DFT (r2SCAN) run on (10-13) RuIr2Si2 surface (space group P-3m1) finished: workfunction = 5.01 eV
DFT (r2SCAN) run on PrAl2Si2 (space group P-3m1), (10-13) surface finished: workfunction = 4.18 eV
DFT (r2SCAN) run on (110) B2 FeCo surface finished: workfunction = 4.93 eV
DFT (r2SCAN) run on (023) LaSc2Se4 surface (space group Cmcm) finished: workfunction = 3.97 eV
DFT (r2SCAN) run on (110) NbRh surface (space group P2/m) finished: workfunction = 4.38 eV
DFT (r2SCAN) run on (10-1) ordered Mg1.5Cd0.5Au3 surface (space group P21/m) finished: workfunction = 4.53 eV
r²SCAN+rVV10 run on (103) CaCo2Si2 surface (space group I4/mmm), no spin finished: workfunction = 3.92 eV
DFT (r2SCAN) run on Zr3TlS (space group Cmcm), (130) surface finished: workfunction = 3.86 eV
DFT (r2SCAN) run on (010) ordered Sc3.5In1.5N surface (space group Cmmm) finished: workfunction = 3.61 eV
DFT (r2SCAN) run on (001) B11 TiAg surface (space group P4/nmm) finished: workfunction = 3.62 eV
DFT (r2SCAN) run on (0001) Zr5PdSb3 surface (space group P63/mcm) finished: workfunction = 3.27 eV
r²SCAN+rVV10 run on (001) Sc3InO2 surface (space group Pmmn) finished: workfunction = 4.07 eV
DFT (r2SCAN) run on (001) ErPt surface (space group Pnma) finished: workfunction = 3.32 eV
r²SCAN+rVV10 run on (100) CaNbO3 surface (space group Pnma) finished: workfunction = 3.05 eV
DFT (r2SCAN) run on (100) Nb4CoSi surface (space group P4/mcc), no spin finished: workfunction = 4.31 eV
DFT (r2SCAN) run on hcp Y (space group P63/mmc), (10-10) surface finished: workfunction = 3.30 eV; vs experimental value: Y (P63/mmc): work function = 3.1 eV (photoelectric measurement)
DFT (r2SCAN) run on (10-1) Sc2WC2 surface (space group C2/c) finished: workfunction = 3.52 eV
DFT (r2SCAN) run on (101) Ti4TaMo surface (space group C2/m) finished: workfunction = 3.42 eV
r²SCAN+rVV10 run on TaW (space group Cmmm), (111) surface finished: workfunction = 4.91 eV
RPBE run on NiCuAl (space group Cmcm), (001) surface, no spin finished: workfunction = 4.57 eV
DFT (r2SCAN) run on (110) Ti6C2N surface (space group P42/mnm) finished: workfunction = 3.51 eV
DFT (r2SCAN) run on (110) Y12Co6Si surface (space group Im-3) finished: workfunction = 3.32 eV
DFT (PBEsol) run on (10-3) Zr9O2N4 surface (space group C2/m) finished: workfunction = 3.13 eV
DFT (r2SCAN) run on (10-13) ZrAgZn surface (space group P63/mmc) finished: workfunction = 3.95 eV